Simulation summary

r²SCAN run on W₄MoN₅ (P6̄m2), -0.5% isotropic strain within the (112̄0) plane finished: cell volume per atom = 10.2 Å³/atom
PET-MAD-S 1.6 (machine-learned potential) run on BaHgAsF (P4/nmm) finished: cell volume per atom = 23.6 Å³/atom
GGA-PBEsol run on Na₃Ba₃P₂Bi (P6̄2m), P = 3 GPa finished: cell volume per atom = 27.6 Å³/atom
GGA-PBEsol run on MgAl₂Te₄ (I422), P = 4 GPa finished: cell volume per atom = 26.1 Å³/atom
r²SCAN run on PuTl₃ (Pm3̄m), +1.5% isotropic strain within the (111) plane finished: cell volume per atom = 27.6 Å³/atom
GGA-PBEsol run on BeMg2SeTe2 (Imm2), +2.4% biaxial strain in the (010) plane finished: cell volume per atom = 27.7 Å³/atom
r²SCAN run on MoSnPtTe6 (Cm) finished: cell volume per atom = 28.9 Å³/atom
PET-MAD-S 1.6 (machine-learned potential) run on V₂WSiGe₅ (P1), uniaxial strain ∥ [010]: -3.6% finished: cell volume per atom = 13.9 Å³/atom
PET-OMat-S (machine-learned potential) run on Cs₂Rb₂Au₂PAs (Pm) finished: cell volume per atom = 36.2 Å³/atom
PET-OMat-S+D3(BJ) (machine-learned potential) run on CsCl-type strontium selenide (Pm3̄m) finished: cell volume per atom = 26.8 Å³/atom; vs measured: SrSe (Fm-3m): volume 30.23 Å³/atom (diffraction)
SOGGA run on Mg₂HfTiIr₂Zn₂ (P4̄m2) finished: cell volume per atom = 15.5 Å³/atom
HSE06+D3(BJ) run on NbTeSe (P3̄m1) finished: cell volume per atom = 22.1 Å³/atom